Computed values

Formula	Space group	Case	Functional	Remark	Result	lab value
tetragonal lead(II) titanate	-	-	PBEsol	-	cell length a 3.875 Å; density 7.996 g cm⁻³; average nearest-neighbour interatomic distance 1.999 Å; shortest bond length from Ti to its first coordination sphere 1.775 Å; d_max from Ti to its first coordination shell 1.968 Å	a = 3.9, c = 4.142 Å (tetragonal perovskite, 298 K, X-ray powder diffraction), density = 7.78 g/cm³ (ceramic)
Mo3ZrTe8	Pm, No. 6	-	rVV10	-	cell length a 6.647 Å; b lattice parameter 3.583 Å; lattice parameter c 13.75 Å; density 7.111 g cm⁻³; average nearest-neighbour interatomic distance 2.803 Å; conventional unit cell angle β 93.62 degrees	-
SnTiBa2O6	Pmm2, No. 25	biaxial ε_∥ = -1%, (001) plane	PBE	-	cell length a 4.060 Å; b lattice parameter 8.066 Å; lattice parameter c 4.216 Å; density 6.463 g cm⁻³; average nearest-neighbour interatomic distance 2.141 Å; shortest bond length from Ba to its first coordination sphere 2.827 Å	-
AlInN2	I-42d, No. 122	biaxial ε_∥ = +3.6%, (001) plane	PBEsol	-	cell length a 4.869 Å; lattice parameter c 8.765 Å; density 5.429 g cm⁻³; average nearest-neighbour interatomic distance 1.981 Å; shortest bond length from Al to its first coordination sphere 1.914 Å; d_max from Al to its first coordination shell 1.914 Å	-
PbSb2O6-type SrSb2O6	P-31m	-	PBEsol	-	cell length a 5.304 Å; lattice parameter c 5.378 Å; density 5.412 g cm⁻³; average nearest-neighbour interatomic distance 2.066 Å; shortest bond length from O to its first coordination sphere 2.007 Å; d_max from O to its first coordination shell 2.007 Å	a = 5.272, c = 5.366 Å
ZrTiSi4	Amm2	-3.6% biaxial strain in the (100) plane	LDA	-	cell length a 3.669 Å; b lattice parameter 3.443 Å; lattice parameter c 13.45 Å; density 4.914 g cm⁻³; average nearest-neighbour interatomic distance 2.502 Å; shortest bond length from Si to its first coordination sphere 2.397 Å	-
Se5S	P1, No. 1	-1% uniaxial strain parallel to [001]	r2SCAN+D3(BJ)	doubtful	cell length a 4.349 Å	-
orthorhombic tridymite (silicon(IV) oxide)	C2221, No. 20	-	PBEsol	-	cell length a 5.004 Å; b lattice parameter 8.869 Å; lattice parameter c 8.328 Å; density 2.160 g cm⁻³; average nearest-neighbour interatomic distance 1.615 Å; shortest bond length from Si to its first coordination sphere 1.610 Å	a = 5.034, b = 8.755, c = 8.212 Å (diffraction, on the paper's own axes), density = 2.26 g/cm³ (α-tridymite, natural mineral)